Computed values

Experiment gives PbTe (Fm-3m) a volume of 33.60 Å³/atom (diffraction). Calculations on rock-salt PbTe (Fm-3m) with DFT (PBE) yield a volume per atom of 35.2 Å^3/atom. With PBE+D3(BJ), we obtain for Se5Te (C2) a volume per atom of 25.6 Å^3/atom. Calculations on trigonal Mo4STe7 (P3m1, No. 156) with rev-vdW-DF2 yield a volume per atom of 24.3 Å^3/atom. Experiment gives unstrained GaSe (P63/mmc) a volume of 24.24 Å³/atom (diffraction). With PBE+D3(BJ), we obtain for beta-GaSe (+1.6% biaxial strain in the (0001) plane) a volume per atom of 25.0 Å^3/atom. Calculations on rhombohedral PbTi2SnO6 (R32, No. 155) with CHGNet 0.3.0 (machine-learned potential) yield a volume per atom of 12.4 Å^3/atom. With PBE+D3(BJ), we obtain for trigonal Re2S3Se (P3m1, No. 156) (at 1.5 GPa) a volume per atom of 16.9 Å^3/atom. Calculations on BaCaAs (I4/mmm) with DFT (PBE) yield a volume per atom of 33.0 Å^3/atom. With DFT (r2SCAN), we obtain for Pb2NbZrO6 (P4/mmm) a volume per atom of 13.9 Å^3/atom.